DFT results

GGA-PBE gives Hg<sub>2</sub>GeSe<sub>4</sub> (space group #5) a mean atomic volume of 28.2 Å^3/atom. Experiment gives Hg2GeSe4 (I-4) a volume of 25.87 Å³/atom (150 K, diffraction).